Calculated properties

## Chevrel-phase Mo<sub>6</sub>InSe<sub>8</sub> (R-3), under biaxial strain of +2% in the (0001) plane
DFT-PBE results
electronic density of states near the Fermi level (within about 0.4 eV): 0.566 states/eV per atom

## In<sub>3</sub>GaAs<sub>2</sub>Sb<sub>2</sub> (R3m), -1% strain applied along the [11-20] axis
DFT-PBE results
average volume per atom: 31.3 Å3/atom

## rutile TiO2 (P42/mnm), +0.75% uniaxial strain along [001]
Buckingham (force field) results
average volume per atom: 10.2 Å3/atom
experiment: unstrained TiO2 (P42/mnm): volume = 10.41 Å³/atom (diffraction)

## MoReTe<sub>4</sub> (P-6m2)
DFT (LDA) results
N(E<sub>F</sub>): 0.700 states/eV per atom
highest spin moment of any atom: 0.000 Bohr magnetons